NH4SmHP3O10 (P-1): theory against experiment

### Volume
| source | value | notes |
|---|---|---|
| r2SCAN+rVV10 | 10.48 Å³/atom | calculated |
| measured | 10.75 Å³/atom | diffraction |